First-principles data

MnAl2 in P6/mmm
functional: DFT (LDA)
remark: not the ground state; doubtful
volume: 12.6 Å^3/atom

PtK$_{2}$S$_{2}$ in Cmc2$_{1}$
functional: r²SCAN-L
volume: 24.9 Å^3/atom
observed: PtK2S2 (Immm): volume = 23.82 Å³/atom (diffraction)

Al$_{4}$Pd$_{2}$YBa in Amm2
functional: DFT-PBEsol
volume: 21.0 Å^3/atom

Ru$_{4}$CrNb$_{3}$ in Im$\bar{3}$m
functional: DFT-PBEsol
volume: 14.9 Å^3/atom

NiSrBr$_{6}$ in R$\bar{3}$m
functional: DFT-r2SCAN
volume: 30.5 Å^3/atom

Cd$_{3}$Mg$_{2}$SSe$_{4}$ in R3m, -1.5% biaxial strain in the (0001) plane
functional: DFT-PBEsol
volume: 26.1 Å^3/atom

Ca2Ti2SnSiO10 in C2
functional: DFT-HSE06
volume: 12.4 Å^3/atom

SnPdAu in F$\bar{4}$3m
functional: DFT (LDA)
volume: 20.0 Å^3/atom

CuPt in Pm$\bar{3}$m
functional: DFT-PBEsol
volume: 13.2 Å^3/atom

NiSr$_{2}$BaO$_{4}$ in C2/c
functional: PET-OMat-S (machine-learned potential)
volume: 17.1 Å^3/atom

ordered Cs$_{0.75}$K$_{0.25}$H in Pm$\bar{3}$m
functional: r²SCAN+D3(BJ)
volume: 29.8 Å^3/atom

AlTa$_{2}$ in I4/mmm
functional: HSEsol+SOC
volume: 17.0 Å^3/atom

tetragonal Bi₄K₃Mg₄Rb in I4mm
functional: SCAN
volume: 34.2 Å^3/atom

Sn$_{5}$C$_{3}$Ge$_{2}$ in I$\bar{4}$m2
functional: WC
volume: 21.0 Å^3/atom

InNi$_{2}$Au$_{3}$ in P$\bar{6}$m2
functional: DFT-r2SCAN
volume: 15.9 Å^3/atom

Ag3NbS2TeSe in Cm, +1% biaxial strain in the (001) plane
functional: vdW-DF3-opt1
volume: 28.1 Å^3/atom

AuAg$_{2}$Pd$_{6}$Lu$_{3}$ in C2/m
functional: DFT-HSE06
volume: 17.4 Å^3/atom

dolomite (MgCaC$_{2}$O$_{6}$), +1.5% uniaxial strain along [0001]
functional: DFT (LDA)
volume: 10.3 Å^3/atom
observed: unstrained MgCaC2O6 (R-3): volume = 10.69 Å³/atom (diffraction)

Pd2Si in P-62m
functional: PET-OMat-S (machine-learned potential)
volume: 14.4 Å^3/atom
observed: volume = 13.94 Å³/atom (diffraction)

cadmium diarsenate in C2/c
functional: DFT-HSE06
remark: doubtful
volume: 13.9 Å^3/atom
observed: Cd2As2O7 (C2/m): volume = 13.55 Å³/atom (293 K, diffraction)

InZnF$_{5}$ in C2/c
functional: DFT (LDA)
volume: 13.1 Å^3/atom

D019 Fe3Sn in P63/mmc, -2.4% biaxial strain in the (0001) plane
functional: DFT-r2SCAN
volume: 13.7 Å^3/atom
observed: unstrained Fe3Sn (P63/mmc): volume = 13.98 Å³/atom (diffraction)

GaInW$_{2}$O$_{8}$ in Imm2, at 6 GPa
functional: DFT-HSE06
volume: 11.0 Å^3/atom

ScPb in Cmcm
functional: r²SCAN+SOC
volume: 25.0 Å^3/atom